[PBE] monoclinic O4SiSn [Cc, monoclinic]: density = 2.911 g/cm³, mean distance to the nearest neighbour = 1.742 Å, lattice constant a = 11.14 Å, β of the conventional cell = 117.8 °, mean distance from the Sn site to its 4 nearest neighbours = 1.967 Å
[PBEsol] C [Fd-3m], +1% biaxial strain in the (111) plane: lowest optical phonon at the zone centre (negative if imaginary) = 1272 cm⁻¹, mean electronic relative permittivity = 5.906, long-wavelength refractive index (mean over directions) = 2.430, birefringence (extraordinary less ordinary index) = -0.027; vs observed: unstrained C (diamond, Fd-3m): electronic permittivity = 5.5, refractive index = 2.419 (298 K); unstrained C (graphite, P63/mmc): size of the birefringence = 0.5 (single crystal)
[WC] layered perovskite MoO4Sr2 [I4/mmm, tetragonal], +3% biaxial strain in the (001) plane: calculated band gap = 0.0 eV; vs observed: unstrained MoO4Sr2 (I4/mmm): band gap = 0 eV (a metal, no gap)
[r²SCAN] rhombohedral Ga5In2P7 [R3m, rhombohedral], +4.5% uniaxial strain along [1-100]: calculated smallest direct gap = 0.946 eV
[r²SCAN] rhombohedral N7NbTi6 [R-3m, rhombohedral], -2.25% uniaxial strain along [0001], other dimensions held: density of states within about 0.4 eV of the Fermi level = 0.406 states/eV per atom
[PBEsol] Se8VWZr2, free-standing 2D crystal (remark: not the ground state): density of states within about 0.2 eV of the Fermi level = 0.574 states/eV per atom, spin polarisation near the Fermi level = 34.48 %
[PET-MAD-S 1.6 (machine-learned potential)] trigonal Ge2PbSe3 [P-3m1, trigonal] (remark: without LO-TO splitting): highest zone-center phonon = 184 cm⁻¹
[PBE] monoclinic Cu7In3 [C2, monoclinic], -1% uniaxial strain along [010] (remark: doubtful): mean transverse strain = 0.347 %